DFT results

Crystal & Symmetry & System & Theory & Remark & Result & experiment \\
\hline
Pb$_{3}$SnCd$_{2}$Se$_{6}$ & P-3m1 & - & MACE-MPA-0 (machine-learned potential) & - & ΔH$_{f}$ -0.52 eV per atom & - \\
nevskite (BiSe) & P-3m1 & -0.75% uniaxial strain along [1-100] & rVV10 & - & volume per atom 31.0 A^3/atom & unstrained BiSe (Fm-3m): volume 26.87 Å³/atom (diffraction) \\
MoIrNi & P2$_{1}$/m & -1% equibiaxial strain in (001) & DFT (r2SCAN) & - & longest Ni–X distance (X = first-shell neighbor) 2.810 Å; lattice strain perpendicular to the (001) planes 1.022 % & - \\
Ni$_{7}$Cu$_{2}$ & P-31m & - & PBEsol+DMFT & - & theoretical VBM–CBM gap 0.00 eV & - \\
LaTeSe2O & No. 129 & (001)-plane biaxial strain: +1.5% & DFT (r2SCAN) & - & lattice constant a 4.213 Å; unit-cell edge length c 13.75 Å; D$_{calc}$ 5.992 g/cm3; mean NN distance 2.584 Å; shortest center-to-vertex distance in the Se coordination polyhedron 2.548 Å; longest Se–X distance (X = first-shell neighbor) 3.208 Å & - \\
HfTa$_{2}$VC$_{3}$ & R3m & - & BEEF-vdW & - & ΔH$_{f}$ -0.56 eV per atom & - \\
Mn$_{3}$CuAl$_{4}$ & Pmmm & +2.4% equibiaxial strain in (001) & DFT (r2SCAN) & - & total magnetic moment per atom 1.07 μB per atom & - \\
ScAgSe$_{2}$ & R-3m & - & hybrid DFT (HSE06) & - & theoretical min. direct gap 2.568 eV & - \\
FeSi$_{2}$ & Cmce & at a pressure of 6 GPa & hybrid DFT (HSE06) & - & theoretical min. direct gap 1.845 eV; hole effective mass (harmonic mean over directions) 0.270 m₀ & FeSi2 (Cmce) at ambient pressure: hole mass 0.9 m_e (multi-band fit to Udono's measured conductivity); FeSi2 (β, Cmce): smallest direct gap 0.89 eV (single crystal, n-type, extrapolated to 0 K, photoconductivity) \\
Cu$_{3}$CS$_{4}$ & I-42m & uniaxial [001] strain of +0.5% & hybrid DFT (HSE06) & - & strain energy 0.108 meV/atom; uniaxial stress (tension positive) 0.336 GPa & - \\
C$_{20}$H$_{17}$N$_{3}$O$_{3}$ & P1 & at a pressure of 2 GPa & HSE06+D3 & - & theoretical min. direct gap 4.211 eV & - \\
CuCPS & R3m & - & hybrid DFT (HSE06) & - & volume per atom 20.5 A^3/atom & - \\
CaCoNiSi$_{2}$ & I-4m2 & - & TASK & - & DOS within ~0.4 eV of E$_{F}$ 0.591 states/eV per atom & - \\
C18H8N4O2 & C2/m & -1% uniaxial strain along [100] & r²SCAN+D3(BJ)-ATM & doubtful & conduction-band effective mass 1.49 m₀ & - \\
NiRu3Co2 & Amm2 & +4.5% biaxial strain in the (100) plane, other dimensions held & DFT (r2SCAN) & - & total magnetic moment per atom 0.84 μB per atom & - \\
Pb$_{3}$ZnSSe$_{3}$ & Amm2 & - & GW (G0W0@HSE06) & - & theoretical VBM–CBM gap 1.11 eV & - \\